Crystal  Symmetry  System  Theory  Remark  Theoretical band gap [eV]  experiment
CdS  P42/mnm  -  DFT-HSE06  -  2.32  CdS (phase not stated): band gap = 2.5 eV (macroscopic crystal)
zinc monoxide (ZnO)  -  +1.6% (10-10) biaxial strain  DD-r2SCANH  -  2.61  unstrained ZnO (wurtzite, P63mc): band gap = 3.35 eV (300 K, direct)
Nb1 W1  Fd-3m  -  WC  -  0.00  -
Al1 In1 N2  R-3m  at 3 gigapascals  DFT-r2SCAN  -  2.62  Al0.5In0.5N (alloy, wurtzite, P63mc): optical gap = 2.56 eV (film, sputtered on sapphire, degenerate n-type 10^20-10^21 cm-3, Burstein-Moss shifted)
Ge5 S1 Se2 Te2  I4mm  -  rev-vdW-DF2  -  0.31  -
niobium monophosphide (NbP)  R3m  -  DFT-HSE06  -  0.00  NbP (non-centrosymmetric tetragonal, I41md): band gap = 0 eV (metallic, no gap)
K3RbCl4  Cmmm  -  GW (G0W0 from HSE06)  -  8.43  -
Si5 Sn1  I-4m2  -  DFT-PBEsol  -  0.17  -
Al4 In1 P5  Cm  -  LDA (VWN)  -  1.42  -
Br1 I3 Nb2 O2  P1  -  DD-r2SCANH  -  1.96  -
Al5 Ti3  Pmmm  -  LDA+SOC  -  0.00  -
F3 Mo1 Na3 O3  R3  -4.5% equibiaxial strain in (0001), other strain components zero  DFT-HSE06  -  5.70  -
Zr3AgZn2  P4/mmm  -  HISS  -  0.00  -
Ge2 Pt1 S6  C2/m  -  rVV10  -  0.76  -
bismuth thiochloride (BiSCl)  P2$_{1}$/m  -  vdW-DF-C09  -  1.16  BiSCl (Pnma): band gap = 1.89 eV (experimental value quoted from Springer Materials)
MgIn2GeN4  I-42m  -1% biaxial strain in the (100) plane  DFT-HSE06  -  2.00  -
silicon(IV) oxide (SiO$_{2}$)  P2$_{1}$/c  +1.5% equibiaxial strain in (100), other strain components zero  optB86b-vdW  -  5.55  unstrained SiO2 (phase not stated): band gap = 9.0 eV (indirect)
Mg1 Se2 Te2 Zn3  P3m1  at 8 gigapascals  DFT-PBEsol  -  0.90  -
Ca2 Cd1 Se2 Te4 Zn3  C2  -  DFT-HSE06  -  1.88  -
Mn2 Sb2 Sr1  P-3m1  +1% (0001) biaxial strain  DFT-PBEsol  not the ground state  0.00  -
Ag1 Li1 P2 Sr2  P-6m2  -  HSEsol  -  1.25  -
Cd3ZnO4  Cmmm  -  PBE0-1/3  -  2.29  Cd3ZnO4 (alloy, Fm-3m): optical gap = 2.8 eV
K1 Po2 Rb3  P-4m2  -  r2SCAN+D3(BJ)-ATM  -  1.87  -
Ba1 O6 Pt1 Se1  P312  -  AM05  -  2.06  -